When LiCrGe2O6 pyroxene is calculated with MS2, the polycrystalline shear modulus G is 60.4 GPa, the isotropic modulus of elasticity E is 153 GPa, the isotropic Poisson's ratio is 0.264, the single-crystal elastic constant C11 is 198 GPa, the single-crystal elastic constant C12 is 85.9 GPa and the single-crystal elastic constant C13 is 69.4 GPa.
When Mo2N (fcc, Fm-3m) is measured, the Young's modulus is 401 GPa (film, nanoindentation). We ran r2SCAN on β-dimolybdenum nitride and found that its polycrystalline shear modulus G is 92.0 GPa, its isotropic modulus of elasticity E is 252 GPa, its isotropic Poisson's ratio is 0.369, its single-crystal elastic constant C11 is 561 GPa, its single-crystal elastic constant C12 is 159 GPa and its single-crystal elastic constant C13 is 255 GPa.
In the lab, LiCl (Fm-3m) shows a shear modulus of 20.04 GPa (rock salt, 300 K, Hill average of measured single-crystal constants, ultrasonic pulse), a Young's modulus of 47.97 GPa (NaCl structure, polycrystal, 298 K, Voigt-Reuss-Hill average of single-crystal constants, from single-crystal elastic constants), a Poisson's ratio of 0.217 (rock salt, 300 K, Hill average of measured single-crystal constants, ultrasonic pulse), a C11 of 49.4 GPa (300 K) and a C12 of 22.6 GPa (300 K). When rock-salt LiCl (Fm-3m) is calculated with HSE06+D3, the polycrystalline shear modulus G is 28.3 GPa, the isotropic modulus of elasticity E is 68.4 GPa, the isotropic Poisson's ratio is 0.211, the single-crystal elastic constant C11 is 73.6 GPa, the single-crystal elastic constant C12 is 22.4 GPa and the single-crystal elastic constant C13 is 22.4 GPa.
In the lab, TiC (Fm-3m) shows a shear modulus of 187 GPa (single-crystal shear modulus on the glide plane), a Young's modulus of 430 GPa (whisker), a Poisson's ratio of 0.182 (rock salt), a C11 of 500 GPa (NaCl structure) and a C12 of 113 GPa (cubic, single crystal, 298 K). When rock-salt TiC (Fm-3m) is calculated with B3LYP, the polycrystalline shear modulus G is 193 GPa, the isotropic modulus of elasticity E is 465 GPa, the isotropic Poisson's ratio is 0.201, the single-crystal elastic constant C11 is 502 GPa, the single-crystal elastic constant C12 is 137 GPa and the single-crystal elastic constant C13 is 137 GPa.
Measurements on Ni (Fm-3m) find a shear modulus of 78 GPa (approximate), a Young's modulus of 210 GPa (298 K), a Poisson's ratio of 0.3 (fcc), a C11 of 246.5 GPa (fcc) and a C12 of 154.9 GPa (single crystal, 300 K). We ran PBE+D3 on face-centered cubic nickel and found that its polycrystalline shear modulus G is 107 GPa, its isotropic modulus of elasticity E is 276 GPa, its isotropic Poisson's ratio is 0.290, its single-crystal elastic constant C11 is 307 GPa, its single-crystal elastic constant C12 is 175 GPa and its single-crystal elastic constant C13 is 175 GPa.
We ran B3LYP on terbium tetraboride (P4/mbm) and found that its polycrystalline shear modulus G is 144 GPa, its isotropic modulus of elasticity E is 341 GPa, its isotropic Poisson's ratio is 0.184, its single-crystal elastic constant C11 is 452 GPa, its single-crystal elastic constant C12 is 72.7 GPa and its single-crystal elastic constant C13 is 33.9 GPa.
When Re (P63/mmc) is measured, the shear modulus is 179 GPa (polycrystal, 293 K), the Young's modulus is 461 GPa (polycrystal, 293 K, as wrought), the Poisson's ratio is 0.286 (hcp (A3)), the C11 is 612.6 GPa (single crystal, 298 K), the C12 is 274.91 GPa (hcp, single crystal, 298 K, adiabatic) and the C13 is 206 GPa (single crystal, 298 K). When hexagonal close-packed rhenium is calculated with r²SCAN+rVV10, the polycrystalline shear modulus G is 185 GPa, the isotropic modulus of elasticity E is 481 GPa, the isotropic Poisson's ratio is 0.300, the single-crystal elastic constant C11 is 669 GPa, the single-crystal elastic constant C12 is 305 GPa and the single-crystal elastic constant C13 is 233 GPa.
In the lab, GaAs (F-43m) shows a shear modulus of 46.6 GPa, a Young's modulus of 116 GPa, a Poisson's ratio of 0.24, a C11 of 118.77 GPa (β-ZnS type, single crystal, 298 K) and a C12 of 53.2 GPa. When zinc-blende gallium arsenide (F-43m) is calculated with optB86b-vdW, the polycrystalline shear modulus G is 41.6 GPa, the isotropic modulus of elasticity E is 103 GPa, the isotropic Poisson's ratio is 0.235, the single-crystal elastic constant C11 is 103 GPa, the single-crystal elastic constant C12 is 45.3 GPa and the single-crystal elastic constant C13 is 45.3 GPa.
As measured, TiFe (Pm-3m) has a C12 of 86 GPa (B2 (CsCl type), ultrasonic resonance and velocity) and a C44 of 74.9 GPa (B2 (CsCl type), ultrasonic resonance and velocity). We ran r2SCAN on CsCl-type TiFe and found that its polycrystalline shear modulus G is 118 GPa, its isotropic modulus of elasticity E is 296 GPa, its isotropic Poisson's ratio is 0.260, its single-crystal elastic constant C12 is 95.8 GPa, its single-crystal elastic constant C13 is 95.8 GPa and its single-crystal elastic constant C44 is 93.4 GPa.
Experimentally, ZnFe2O4 (Fd-3m) has a shear modulus of 62.5 GPa (single crystal, Hill average of ultrasonic elastic constants of Watanabe et al.), a C11 of 233.8 GPa (single crystal, 0 K, ultrasound velocity) and a C12 of 140.8 GPa (single crystal, ultrasonic). We ran revPBE on spinel zinc ferrite (Fd-3m) and found that its polycrystalline shear modulus G is 57.5 GPa, its isotropic modulus of elasticity E is 152 GPa, its isotropic Poisson's ratio is 0.326, its single-crystal elastic constant C11 is 198 GPa, its single-crystal elastic constant C12 is 120 GPa and its single-crystal elastic constant C13 is 120 GPa.
We ran BEEF-vdW on gadolinium calcium oxyborate (Cm) and found that its polycrystalline shear modulus G is 41.8 GPa, its isotropic modulus of elasticity E is 109 GPa, its isotropic Poisson's ratio is 0.304, its single-crystal elastic constant C11 is 156 GPa, its single-crystal elastic constant C12 is 57.5 GPa and its single-crystal elastic constant C13 is 70.0 GPa.
We ran vdW-DF3-opt2 on alpha-BiB3O6 (C2) and found that its polycrystalline shear modulus G is 31.4 GPa, its isotropic modulus of elasticity E is 77.1 GPa, its isotropic Poisson's ratio is 0.227, its single-crystal elastic constant C11 is 224 GPa, its single-crystal elastic constant C12 is 63.1 GPa and its single-crystal elastic constant C13 is 67.5 GPa.
We ran HSEsol on LiGdF4 (I41/a) and found that its polycrystalline shear modulus G is 33.3 GPa, its isotropic modulus of elasticity E is 88.3 GPa, its isotropic Poisson's ratio is 0.327, its single-crystal elastic constant C11 is 119 GPa, its single-crystal elastic constant C12 is 56.6 GPa and its single-crystal elastic constant C13 is 65.5 GPa.
We ran r2SCAN on skutterudite rhodium triantimonide and found that its polycrystalline shear modulus G is 59.7 GPa, its isotropic Poisson's ratio is 0.246, its single-crystal elastic constant C12 is 49.7 GPa, its single-crystal elastic constant C13 is 49.7 GPa, its single-crystal elastic constant C44 is 52.6 GPa and its single-crystal elastic constant C66 is 52.6 GPa.
In experiments on KCl (Fm-3m), the shear modulus is 9.47 GPa (300 K, isotropic average from single-crystal constants), the Young's modulus is 24 GPa (single crystal, 298 K, forged), the Poisson's ratio is 0.273 (rock salt, single crystal, 298 K, Hill average of single-crystal elastic constants, ultrasonic pulse), the C11 is 40.5 GPa (298 K, isothermal) and the C12 is 7.25 GPa (rocksalt). We ran MS2 on rock-salt KCl (Fm-3m) and found that its polycrystalline shear modulus G is 10.4 GPa, its isotropic modulus of elasticity E is 26.3 GPa, its isotropic Poisson's ratio is 0.269, its single-crystal elastic constant C11 is 44.5 GPa, its single-crystal elastic constant C12 is 6.3 GPa and its single-crystal elastic constant C13 is 6.3 GPa.
When V (Im-3m) is measured, the shear modulus is 47.1 GPa, the Young's modulus is 133 GPa (293 K), the Poisson's ratio is 0.36 (bcc), the C11 is 228 GPa (cubic, single crystal, 293 K) and the C12 is 118.7 GPa (bcc, single crystal, 298 K). We ran PBE+D3 on body-centered cubic vanadium and found that its polycrystalline shear modulus G is 38.5 GPa, its isotropic modulus of elasticity E is 109 GPa, its isotropic Poisson's ratio is 0.409, its single-crystal elastic constant C11 is 297 GPa, its single-crystal elastic constant C12 is 151 GPa and its single-crystal elastic constant C13 is 151 GPa.